Within HSE, beryllium-site ruthenium in BeO (space group P42/mnm) (substitution level 1/16) is found to have a unit-cell edge length a of 4.685 Å, a unit-cell parameter c of 2.744 Å, a mean dopant–neighbour distance over the 4 closest atoms of 2.019 Å and a change in average atomic volume of 6.146 %.
Silicon-site cadmium in C40 TiSi2 (space group P6222) (5.56% Cd doping) was studied in r²SCAN, where its unit-cell edge length a equals 4.749 Å, its unit-cell parameter c equals 6.617 Å, its mean dopant–neighbour distance over the 10 closest atoms equals 2.759 Å and its change in average atomic volume equals 2.773 %.
PtAl4Si (space group P4/mmm) was studied in r²SCAN, where its unit-cell edge length a equals 4.243 Å and its unit-cell parameter c equals 5.793 Å.
Ga substituting for Al (next to 6 Al, 2 Co, 2 Ir and 4 Ni) in IrCoNi4Al6 (space group Fmm2) (1 in 12) was studied in r²SCAN, where its unit-cell edge length a equals 5.706 Å, its b lattice parameter equals 5.708 Å, its unit-cell parameter c equals 17.73 Å, its mean dopant–neighbour distance over the 14 closest atoms equals 2.680 Å and its change in average atomic volume equals 0.177 %.
Selenium-site chlorine (next to 4 Ca) in BaCa2MgSe4 (space group Cmcm) (substitution level 1/16) was studied in r²SCAN, where its unit-cell edge length a equals 4.272 Å, its b lattice parameter equals 14.34 Å, its unit-cell parameter c equals 14.69 Å, its mean dopant–neighbour distance over the 4 closest atoms equals 2.990 Å and its change in average atomic volume equals -0.560 %.
Sn4OF6 (space group P212121) was studied in HSE, where its unit-cell edge length a equals 5.084 Å, its b lattice parameter equals 11.04 Å, its unit-cell parameter c equals 16.56 Å, its crystallographic density Dx equals 4.321 g/cc, its nearest-neighbor distance averaged over all atoms equals 2.084 Å and its shortest interatomic distance equals 2.070 Å. Measurements on it find a = 4.94 Å (single crystal, single-crystal X-ray diffraction, on the paper's own axes).
InGaTe3 (space group C2) was studied in HSE, where its unit-cell edge length a equals 13.70 Å, its b lattice parameter equals 6.262 Å, its unit-cell parameter c equals 8.607 Å, its crystallographic density Dx equals 5.375 g/cc, its nearest-neighbor distance averaged over all atoms equals 2.639 Å and its conventional-cell β equals 108.3 degrees.
La4Pt3Ag (space group Pmm2) was studied in r²SCAN, where its unit-cell edge length a equals 4.009 Å, its b lattice parameter equals 4.657 Å and its unit-cell parameter c equals 11.18 Å.
Silicon-site gold in TaSi2 (space group P3212) (substitution level 1/18) was studied in r²SCAN, where its unit-cell edge length a equals 4.802 Å, its unit-cell parameter c equals 6.610 Å, its mean dopant–neighbour distance over the 14 closest atoms equals 2.880 Å and its change in average atomic volume equals 1.862 %.
MgLaScIn (space group F-43m) was studied in r²SCAN, where its unit-cell edge length a equals 7.525 Å.
LaSc3O6 (space group R3) was studied in HSE, where its unit-cell edge length a equals 5.530 Å and its unit-cell parameter c equals 14.35 Å.
Silicon-site phosphorus (site 8 of 8) in Si4CGe3 (space group Pmm2) (6.25% P doping) was studied in r²SCAN, where its unit-cell edge length a equals 3.697 Å, its b lattice parameter equals 3.808 Å, its unit-cell parameter c equals 21.10 Å, its mean dopant–neighbour distance over the 2 closest atoms equals 2.090 Å and its change in average atomic volume equals 1.191 %.
SnSiTe3 (space group P-31m) was studied in r2SCAN+rVV10, where its unit-cell edge length a equals 7.114 Å, its unit-cell parameter c equals 7.208 Å, its crystallographic density Dx equals 5.568 g/cc, its nearest-neighbor distance averaged over all atoms equals 2.591 Å and its average nearest-neighbor distance around Si (CN = 4) equals 2.468 Å.
Iodine-site chlorine (site 2 of 5) in CdI2 (space group P-3m1) (substitution level 1/30) was studied in r2SCAN+D3(BJ), where its unit-cell edge length a equals 4.242 Å, its unit-cell parameter c equals 34.55 Å, its mean dopant–neighbour distance over the 3 closest atoms equals 2.729 Å and its change in average atomic volume equals -0.818 %.
Within HSE, Br substituting for O in geikielite (MgTiO3) (space group R-3) (1 in 24) is found to have a unit-cell edge length a of 5.111 Å, a unit-cell parameter c of 14.17 Å, a mean dopant–neighbour distance over the 4 closest atoms of 2.427 Å and a change in average atomic volume of 4.738 %.
Within GGA-PBEsol, Al substituting for Ge (next to 4 S, 1 Se and 1 Te) in Ge6S3Se2Te (space group Cm) (8.33% Al) is found to have a unit-cell edge length a of 12.70 Å, a b lattice parameter of 3.873 Å, a unit-cell parameter c of 11.18 Å, a mean dopant–neighbour distance over the 6 closest atoms of 2.613 Å and a change in average atomic volume of -1.280 %.
Sn2Se3 (space group Pnma) was studied in r²SCAN, where its unit-cell edge length a equals 9.564 Å, its b lattice parameter equals 3.943 Å, its unit-cell parameter c equals 14.95 Å, its crystallographic density Dx equals 5.589 g/cc, its nearest-neighbor distance averaged over all atoms equals 2.705 Å and its shortest interatomic distance equals 2.663 Å.
Fe substituting for Cd in CdSe (space group Fm-3m) (1 in 16) was studied in GGA-PBEsol, where its unit-cell edge length a equals 5.617 Å, its mean dopant–neighbour distance over the 6 closest atoms equals 2.639 Å and its change in average atomic volume equals -1.256 %.
vacancy-ordered double perovskite Rb2PdBr6 was studied in HSE, where its unit-cell edge length a equals 10.62 Å, its crystallographic density Dx equals 4.191 g/cc, its nearest-neighbor distance averaged over all atoms equals 2.757 Å and its shortest interatomic distance equals 2.471 Å. Measurements on it find a = 10.25 Å (K2PtCl6 type).
Within r²SCAN, copper-site gallium (site 1 of 2) in enargite-type Cu3PSe4 (substitution level 1/12) is found to have a unit-cell edge length a of 7.955 Å, a b lattice parameter of 6.621 Å, a unit-cell parameter c of 6.362 Å, a mean dopant–neighbour distance over the 4 closest atoms of 2.410 Å and a change in average atomic volume of 2.678 %.
Ca3Ni4Si4N3 (space group I4/mmm) was studied in r²SCAN, where its unit-cell edge length a equals 3.631 Å and its unit-cell parameter c equals 29.30 Å.
Sulfur-site chlorine in ordered ZnS0.2Se0.6Te0.2 (space group R3m) (substitution level 1/4) was studied in r²SCAN, where its unit-cell edge length a equals 4.073 Å, its unit-cell parameter c equals 49.41 Å, its mean dopant–neighbour distance over the 4 closest atoms equals 2.640 Å and its change in average atomic volume equals 1.963 %.
Ni5Hg (space group Cmmm) was studied in GGA-PBEsol, where its unit-cell edge length a equals 3.632 Å, its b lattice parameter equals 10.79 Å, its unit-cell parameter c equals 3.623 Å, its nearest-neighbor distance averaged over all atoms equals 2.465 Å and its average nearest-neighbor distance around Hg (CN = 12) equals 2.605 Å.
Within HSE, Cd2HgTe3 (space group Cc) is found to have a unit-cell edge length a of 8.039 Å, a b lattice parameter of 13.93 Å, a unit-cell parameter c of 8.041 Å, a crystallographic density Dx of 6.327 g/cc, a nearest-neighbor distance averaged over all atoms of 2.841 Å and a conventional-cell β of 109.5 degrees.
Within r²SCAN, Ge substituting for C (next to 3 Si and 1 Ta) in TaTi2SiC4 (space group P3m1) (1 in 16) is found to have a unit-cell edge length a of 3.346 Å, a unit-cell parameter c of 10.88 Å, a mean dopant–neighbour distance over the 4 closest atoms of 2.353 Å and a change in average atomic volume of 3.776 %.
Hf2Cu3Ga (space group Fmmm) was studied in r²SCAN, where its unit-cell edge length a equals 6.046 Å, its b lattice parameter equals 8.422 Å and its unit-cell parameter c equals 14.60 Å.
Within r²SCAN, Li substituting for Si in Ir2Si (space group Pnma) (1 in 8) is found to have a unit-cell edge length a of 5.239 Å, a b lattice parameter of 3.992 Å, a unit-cell parameter c of 7.648 Å, a mean dopant–neighbour distance over the 7 closest atoms of 2.519 Å and a change in average atomic volume of -0.883 %.
Pd7InSb2 (space group I4/mmm) was studied in r²SCAN, where its unit-cell edge length a equals 4.039 Å and its unit-cell parameter c equals 21.96 Å.
BaMgCu (space group P4/nmm) was studied in r²SCAN, where its unit-cell edge length a equals 4.359 Å, its unit-cell parameter c equals 9.592 Å, its crystallographic density Dx equals 4.104 g/cc, its nearest-neighbor distance averaged over all atoms equals 2.951 Å and its shortest interatomic distance equals 2.731 Å.
Within r²SCAN, ordered In0.875Al0.125Sb (space group Amm2) is found to have a unit-cell edge length a of 9.204 Å, a b lattice parameter of 9.207 Å and a unit-cell parameter c of 12.99 Å.
BaMgGe (space group P213) was studied in r²SCAN, where its unit-cell edge length a equals 7.266 Å.
Ni4Ag3In3 (space group P-3m1) was studied in r²SCAN, where its unit-cell edge length a equals 4.294 Å and its unit-cell parameter c equals 10.40 Å.